According to HSE06, a sheet of MoS3 (+1.5% uniaxial strain along a shortest lattice vector, other dimensions held) (remark: doubtful: the cells may differ in a second way, such as a distortion that only some of them made, so their differences needn't come from the stated change) has a computed energy gap of 1.94 eV.
At the GFN1-xTB (tight binding) level, zinc-blende SiGe shows a computed minimum direct band gap of 1.856 eV.
According to revPBE, CuInPI (I212121) (remark: doubtful: the differences between the cells may be largely numerical noise or rounding) has a direction-averaged hole mass mh (harmonic mean) of 0.228 m_0.
At the PBE level, PtNi5 (P2/m) (+1.5% uniaxial strain along [010]) shows a longest Ni–neighbour distance in the first coordination sphere of 2.644 Å and an average transverse strain of -0.491 %.
According to LDA, PtNi6CuAl8 (Pmmm) (-1% uniaxial strain along [001]) has a longest Ni–neighbour distance in the first coordination sphere of 2.473 Å and an average transverse strain of 0.432 %.
At the PET-OMAD-S+D3(BJ) (machine-learned potential) level, Ga6P4SbAs (Cm) (remark: without LO-TO splitting) shows a highest Γ-point phonon frequency of 384 cm⁻¹.
According to vdW-DF-cx, B1 NaF (+2% uniaxial strain along [110]) has a frequency of the lowest Γ-point optical mode (negative values denote imaginary frequencies) of 231.9 cm⁻¹.
At the PET-OMAD-S+D3(BJ) (machine-learned potential) level, WMo3S8 (Pmm2) shows a VRH shear modulus G of 51.65 GPa, a Hill Young's modulus EH of 127.9 GPa and a VRH Poisson's ratio of 0.238.
At the GW (G0W0@PBE) level, AlInO3 (R3c) (-4.5% uniaxial strain along [11-20]) shows a computed minimum direct band gap of 4.452 eV.
According to PBE, NaCoCl3 (Cmcm) (+0.8% biaxial strain in the (001) plane) (remark: doubtful: the cell isn't fully relaxed) has a volume per atom of 20.3 A^3/atom.
According to r2SCAN, La3AlO6 (Pm) (remark: doubtful) has a CBM effective mass of 0.99 m_0.
According to PBE, Ga3AsSb2 (Imm2) has a longest Ga–neighbour distance in the first coordination sphere of 2.689 Å.
According to GFN1-xTB (tight binding), HfTiZr2S8 (C222) (+3% biaxial strain in the (100) plane, other dimensions held) (remark: doubtful) has a CBM effective mass of 5.22 m_0.
According to rigid-ion Morse (force field), BaAl2SnO6 (R32) (remark: without LO-TO splitting) has a highest Γ-point phonon frequency of 847 cm⁻¹.
According to PW91, Hf2ZrTiN4 (P2/m) has a near-Fermi-level density of states (DOS, window half-width ≈ 0.2 eV) of 0.369 states/eV per atom.
At the r2SCAN level, Ti2W2AlC3 (P3m1) (+2% uniaxial strain along [0001]) shows a computed energy gap of 0.00 eV.
At the PBE level, HfMoTi2O8 (P422) shows a ΔHf of -2.69 eV atom⁻¹.
According to PBEsol, AuC6 (P6/mmm) (at 9 GPa) has a near-Fermi-level density of states (DOS, window half-width ≈ 0.2 eV) of 0.130 states/eV per atom.
At the HSE06@PBE level, Cd3S2Se (P3m1) shows a computed energy gap of 1.58 eV.
At the PBEsol level, Mg3HgSTe3 (P3m1) shows a volume per atom of 30.8 A^3/atom.
According to LDA, a sheet of Al4TeSe2S has a computed energy gap of 1.50 eV.
According to PBEsol, La5Sn3 (P63/mcm) (+1% biaxial strain in the (10-10) plane) has a near-Fermi-level density of states (DOS, window half-width ≈ 0.4 eV) of 1.132 states/eV per atom, an E_strained − E_unstrained of 1.392 meV per atom and an avg. in-plane stress (+ = tension) of 0.777 GPa.
At the PBE level, Rb2PtS2 (Immm) (+1.5% biaxial strain in the (001) plane) shows an E_strained − E_unstrained of 3.281 meV per atom and an avg. in-plane stress (+ = tension) of 1.350 GPa.
When unstrained RuB2 (orthorhombic layered, puckered boron honeycomb, Pmmn) is measured, the band gap is 0 eV (metallic, no gap). At the PBEsol level, orthorhombic RuB2 (-0.8% uniaxial strain along [100]) shows a computed energy gap of 0.00 eV.
Experiment gives SiO2 (P3221) a formation enthalpy of -911 kJ/mol (α-quartz, 298 K). At the LDA level, alpha-quartz SiO2 (P3221) shows a ΔHf of -3.02 eV atom⁻¹.
According to PBE, AlBN2 (Pmc21) has a computed energy gap of 4.07 eV.
When AgZr2 (I4/mmm) is measured, the volume is 21.08 Å³/atom (diffraction). According to PBE, AgZr2 (Fmmm) has a volume per atom of 21.5 A^3/atom.
At the PBE level, Sr2ZrTiO6 (I4/m) shows a volume per atom of 13.3 A^3/atom.
At the PBE+D4 level, wurtzite GaBi (P63mc) shows a volume per atom of 32.2 A^3/atom.
According to PBE, SnGeTe2 (P4mm) has a near-Fermi-level density of states (DOS, window half-width ≈ 0.2 eV) of 0.438 states/eV per atom and a Fermi velocity averaged over the Fermi surface of 5.151 10⁵ m/s.
At the PET-OMat-S (machine-learned potential) level, Pt6GeSi2 (P-6) shows a volume per atom of 15.2 A^3/atom.
At the revTPSS level, Co2PtNiAl4 (P4/mmm) shows a near-Fermi-level density of states (DOS, window half-width ≈ 0.2 eV) of 0.420 states/eV per atom.